[r2SCAN+U] CaMn6SiO12 (space group I41/acd): E_f = -2.4 eV/atom
[r2SCAN meta-GGA] PO2 (space group Cm): V/N = 13 Å³ per atom
[r2SCAN meta-GGA] ZnCdCa (space group P6_3/mmc): theoretical density = 5.10 g/cm3, energy of cohesion = 1.85 eV/atom, electronic DOS g(EF) = 0.56 per eV per atom
[r2SCAN+U] Ti2Ni7O11 (space group C2/m): net spin moment = 0.0 μB per atom
[r2SCAN meta-GGA] IrOsRe2B2 (space group P3m1), spin-unpolarized: E_f = -0.3 eV/atom
[r2SCAN meta-GGA] Mn3CuNaSe4 (space group Cm): maximum on-site magnetic moment = 4.17 Bohr magnetons, μ0M = 0.00 T, energy of the lowest non-ferromagnetic order relative to the ferromagnetic state = -200 meV per magnetic atom
[r2SCAN+U] Mn7K6Sb3O18 (space group P-1): energy of the lowest non-ferromagnetic order relative to the ferromagnetic state = -26 meV per magnetic atom
[r2SCAN+U] NiPdF6 (space group R-3): E_f = -1.8 eV/atom
[r2SCAN meta-GGA] MgLu (space group Fd-3m): net spin moment = 0.0 μB per atom
[r2SCAN+U] Cr2Cs3F12 (space group R3m) (remark: the magnetic order is undecided): net spin moment = 0.2 μB per atom
[r2SCANh] AlCuLi4Se4 (space group I-42m): calculated minimum direct band gap = 3.08 eV, theoretical density = 3.75 g/cm3
[r2SCAN+rVV10] AuAgSe (space group Pbcm): theoretical density = 9.28 g/cm3, signed distance to the hull of all other phases (positive above) = 79 meV per atom, energy of cohesion = 3.26 eV/atom
[HSE06 hybrid DFT] delafossite copper gallium oxide (space group R-3m): calculated VBM–CBM gap = 2.4 eV; vs experimental value: band gap 2.55 eV (powder, optical absorption)
[HSE06 hybrid DFT] Li2MgC2O6 (space group C2/m): calculated minimum direct band gap = 6.79 eV
[r2SCAN meta-GGA] HgB3O5 (space group P-1): theoretical density = 4.66 g/cm3, signed distance to the hull of all other phases (positive above) = 28 meV per atom, energy of cohesion = 5.85 eV/atom
[HSEsol] HgRa2Se2 (space group P4/nmm): calculated VBM–CBM gap = 1.1 eV